Within DFT-r2SCAN, FeZn in P4/mmm is found to have a maximum local magnetic moment of 2.73 μB, a volume magnetization μ0M of 1.17 T, a Fermi-level spin polarization magnitude of 38 % and a magnetic energy difference ΔE = E_other − EFM (lowest-energy other order) of 49 meV per magnetic atom.
As measured, MnCoSb (F-43m) has a saturation moment per atom of 1.4 μB (C1b). half-Heusler MnCoSb in F-43m was studied in DFT-r2SCAN, where its maximum local magnetic moment equals 3.68 μB, its volume magnetization μ0M equals 0.73 T, its Fermi-level spin polarization magnitude equals 68 % and its magnetic energy difference ΔE = E_other − EFM (lowest-energy other order) equals 9 meV per magnetic atom.
Within r2SCAN+U, ZnMnTi2O6 in R3 is found to have a maximum local magnetic moment of 4.15 μB, a volume magnetization μ0M of 0.00 T and a magnetic energy difference ΔE = E_other − EFM (lowest-energy other order) of -2 meV per magnetic atom.
In the lab, VBO3 (R-3c) shows a net moment of 0.362 μB/atom (from static magnetisation). calcite-type vanadium borate in R-3c was studied in r2SCAN+U, where its maximum local magnetic moment equals 1.61 μB, its volume magnetization μ0M equals 0.52 T and its magnetic energy difference ΔE = E_other − EFM (lowest-energy other order) equals 7 meV per magnetic atom.
K3Co2F7 in I4/mmm was studied in DFT-r2SCAN, where its maximum local magnetic moment equals 2.59 μB, its volume magnetization μ0M equals 0.00 T and its magnetic energy difference ΔE = E_other − EFM (lowest-energy other order) equals -41 meV per magnetic atom.
monoclinic Co5Ge3 in C2/c was studied in DFT-r2SCAN, where its maximum local magnetic moment equals 1.48 μB, its volume magnetization μ0M equals 0.00 T, its Fermi-level spin polarization magnitude equals 0.00 % and its magnetic energy difference ΔE = E_other − EFM (lowest-energy other order) equals -21 meV per magnetic atom.
Ti2V4O9 in P-1 was studied in r2SCAN+U, where its maximum local magnetic moment equals 1.84 μB, its volume magnetization μ0M equals 0.00 T and its magnetic energy difference ΔE = E_other − EFM (lowest-energy other order) equals -47 meV per magnetic atom.
Within DFT-r2SCAN, K3NaRu2O8 in P-3m1 is found to have a maximum local magnetic moment of 0.78 μB, a volume magnetization μ0M of 0.00 T and a magnetic energy difference ΔE = E_other − EFM (lowest-energy other order) of -6 meV per magnetic atom.
Within DFT-r2SCAN, orthorhombic Mn3CoRh2As3 in Amm2 is found to have a maximum local magnetic moment of 3.91 μB, a volume magnetization μ0M of 0.93 T, a Fermi-level spin polarization magnitude of 5 % and a magnetic energy difference ΔE = E_other − EFM (lowest-energy other order) of 10 meV per magnetic atom.
cubic MgTi4O8 in F-43m was studied in DFT-r2SCAN (remark: the magnetic order is undecided), where its maximum local magnetic moment equals 0.25 μB, its volume magnetization μ0M equals 0.00 T, its Fermi-level spin polarization magnitude equals 0.00 % and its magnetic energy difference ΔE = E_other − EFM (lowest-energy other order) equals -3 meV per magnetic atom.
Within DFT-r2SCAN, hexagonal GdFe4B in P6/mmm is found to have a maximum local magnetic moment of 7.35 μB, a volume magnetization μ0M of 0.20 T, a Fermi-level spin polarization magnitude of 19 % and a magnetic energy difference ΔE = E_other − EFM (lowest-energy other order) of -89 meV per magnetic atom.
Within DFT-r2SCAN, orthorhombic Mn2FeGe3 in P212121 is found to have a maximum local magnetic moment of 2.93 μB, a volume magnetization μ0M of 1.04 T, a Fermi-level spin polarization magnitude of 8 % and a magnetic energy difference ΔE = E_other − EFM (lowest-energy other order) of 17 meV per magnetic atom.
Within r2SCAN+U, monoclinic LiMn2F7 in C2/c (remark: the magnetic order is undecided) is found to have a maximum local magnetic moment of 3.29 μB, a volume magnetization μ0M of 0.82 T and a magnetic energy difference ΔE = E_other − EFM (lowest-energy other order) of 0.0 meV per magnetic atom.
tetragonal Nb2CrB2 in P4/mbm was studied in DFT-r2SCAN (remark: the magnetic order is undecided), where its maximum local magnetic moment equals 0.34 μB, its volume magnetization μ0M equals 0.03 T, its Fermi-level spin polarization magnitude equals 35 % and its magnetic energy difference ΔE = E_other − EFM (lowest-energy other order) equals 2 meV per magnetic atom.
monoclinic Mg5VO6 in C2/m was studied in DFT-HSE06, where its maximum local magnetic moment equals 2.23 μB, its volume magnetization μ0M equals 0.00 T and its magnetic energy difference ΔE = E_other − EFM (lowest-energy other order) equals -4 meV per magnetic atom.
Ta2MnFe3 in P63/mmc was studied in DFT-r2SCAN, where its maximum local magnetic moment equals 2.60 μB, its volume magnetization μ0M equals 0.30 T, its Fermi-level spin polarization magnitude equals 1 % and its magnetic energy difference ΔE = E_other − EFM (lowest-energy other order) equals -25 meV per magnetic atom.
Within DFT-r2SCAN, tetragonal Mn2GaSn in I4mm is found to have a maximum local magnetic moment of 3.69 μB, a volume magnetization μ0M of 0.01 T, a Fermi-level spin polarization magnitude of 7 % and a magnetic energy difference ΔE = E_other − EFM (lowest-energy other order) of -161 meV per magnetic atom.
tetragonal MnFe2Co3 in P4/mmm was studied in DFT-PBEsol, where its maximum local magnetic moment equals 2.93 μB, its volume magnetization μ0M equals 2.37 T, its Fermi-level spin polarization magnitude equals 26 % and its magnetic energy difference ΔE = E_other − EFM (lowest-energy other order) equals 102 meV per magnetic atom.
Within DFT-r2SCAN, CrVS3 in R-3 is found to have a maximum local magnetic moment of 2.81 μB, a volume magnetization μ0M of 0.27 T and a magnetic energy difference ΔE = E_other − EFM (lowest-energy other order) of -36 meV per magnetic atom.
Within r2SCAN+U, orthorhombic manganese orthogermanate in Pnma is found to have a maximum local magnetic moment of 4.26 μB, a volume magnetization μ0M of 0.00 T and a magnetic energy difference ΔE = E_other − EFM (lowest-energy other order) of -21 meV per magnetic atom.
Within DFT-r2SCAN, tetragonal La3GdO in P4/mmm is found to have a maximum local magnetic moment of 7.08 μB, a volume magnetization μ0M of 0.00 T, a Fermi-level spin polarization magnitude of 0.00 % and a magnetic energy difference ΔE = E_other − EFM (lowest-energy other order) of -51 meV per magnetic atom.
Within DFT-r2SCAN, monoclinic ZrCrMn in Pm is found to have a maximum local magnetic moment of 3.24 μB, a volume magnetization μ0M of 0.00 T and a Fermi-level spin polarization magnitude of 23 %.
cubic ZrVF6 in Fm-3m was studied in r2SCAN+U, where its maximum local magnetic moment equals 2.26 μB, its volume magnetization μ0M equals 0.00 T and its magnetic energy difference ΔE = E_other − EFM (lowest-energy other order) equals -4 meV per magnetic atom.
Within DFT-r2SCAN, rhombohedral FeCo3Ge in R-3m is found to have a maximum local magnetic moment of 3.06 μB, a volume magnetization μ0M of 1.49 T, a Fermi-level spin polarization magnitude of 4 % and a magnetic energy difference ΔE = E_other − EFM (lowest-energy other order) of 92 meV per magnetic atom.
Within DFT-r2SCAN, triclinic Li6MgNi7O16 in P-1 (remark: the magnetic order is undecided) is found to have a maximum local magnetic moment of 0.84 μB, a volume magnetization μ0M of 0.00 T and a magnetic energy difference ΔE = E_other − EFM (lowest-energy other order) of -1 meV per magnetic atom.
FeGaSi in Fddd was studied in DFT-r2SCAN, where its maximum local magnetic moment equals 1.50 μB, its volume magnetization μ0M equals 0.41 T, its Fermi-level spin polarization magnitude equals 34 % and its magnetic energy difference ΔE = E_other − EFM (lowest-energy other order) equals 9 meV per magnetic atom.
tetragonal ScIn in P4/mmm was studied in DFT-r2SCAN (remark: the magnetic order is undecided), where its maximum local magnetic moment equals 0.40 μB, its volume magnetization μ0M equals 0.00 T, its Fermi-level spin polarization magnitude equals 0.00 % and its magnetic energy difference ΔE = E_other − EFM (lowest-energy other order) equals -4 meV per magnetic atom.
beta-uranium sesquinitride was studied in DFT-r2SCAN, where its maximum local magnetic moment equals 1.25 μB, its volume magnetization μ0M equals 0.51 T, its Fermi-level spin polarization magnitude equals 100 % and its magnetic energy difference ΔE = E_other − EFM (lowest-energy other order) equals 102 meV per magnetic atom.
Within DFT-HSE06, orthorhombic CdCr2SeS3 in Imm2 is found to have a maximum local magnetic moment of 2.90 μB and a volume magnetization μ0M of 0.49 T.
Within DFT-r2SCAN, ZrMo3N4 in Pm-3m is found to have a maximum local magnetic moment of 1.05 μB, a volume magnetization μ0M of 0.08 T, a Fermi-level spin polarization magnitude of 9 % and a magnetic energy difference ΔE = E_other − EFM (lowest-energy other order) of -70 meV per magnetic atom.
monoclinic Na2CoGaO4 in P21 was studied in DFT-HSE06, where its maximum local magnetic moment equals 2.88 μB, its volume magnetization μ0M equals 0.00 T and its magnetic energy difference ΔE = E_other − EFM (lowest-energy other order) equals -83 meV per magnetic atom.
Within DFT-r2SCAN, ScIr3B2 in P6/mmm (remark: the magnetic order is undecided) is found to have a maximum local magnetic moment of 0.25 μB, a volume magnetization μ0M of 0.00 T, a Fermi-level spin polarization magnitude of 0.00 % and a magnetic energy difference ΔE = E_other − EFM (lowest-energy other order) of -1 meV per magnetic atom.